Computed values

α-Pt$_{2}$Si, biaxially strained by -1.5% in the (001) plane / DFT-PBEsol / room-temperature resistivity: 4.1 μΩ cm [experiment: Pt2Si (I4/mmm): resistivity = 35.2 μΩ cm (film, 295 K, four-point probe)]
fluorite-type PtGa$_{2}$ (Fm-3m), at p = 4 GPa / DFT-PBEsol / room-temperature resistivity: 10.8 μΩ cm [experiment: PtGa2 (Fm-3m) at ambient pressure: resistivity = 19.05 μΩ cm (single crystal, 293 K, four-probe)]